Computed values

BLYP run on ordered Sr0.5Ca0.5Br [R-3m] (remark: doubtful: it relaxed to a cell whose proportions differ from the given one's by over 8%) finished: volume per atom = 41.7 Å3/atom
HSE06 run on Cs2CoCl6 (cesium cobalt chloride) [Fm-3m] finished: volume per atom = 31.3 Å3/atom
PET-MAD-S 1.6 (machine-learned potential) run on Ba4N2HI [R-3m], uniaxial strain ε = +1.5% along [0001] finished: volume per atom = 28.0 Å3/atom
OFR2 run on Sn3Te2I2 [C2/m] finished: volume per atom = 36.0 Å3/atom
PBEsol run on Al3NPAs [Imm2], at 7.5 GPa finished: volume per atom = 15.9 Å3/atom
PET-MAD-S 1.6 (machine-learned potential) run on Cu2HgPbS4 (copper mercury lead sulfide) [I-42m] finished: volume per atom = 22.2 Å3/atom
sX-LDA run on NO2 [P-1], at 4 GPa finished: volume per atom = 9.8 Å3/atom; vs expt.: NO2 (P21/c) at ambient pressure: volume = 13.54 Å³/atom (228 K, diffraction)
PET-MAD-S 1.6 (machine-learned potential) run on Ta3Nb3As3Sb2P [C2], at 2 GPa finished: volume per atom = 18.2 Å3/atom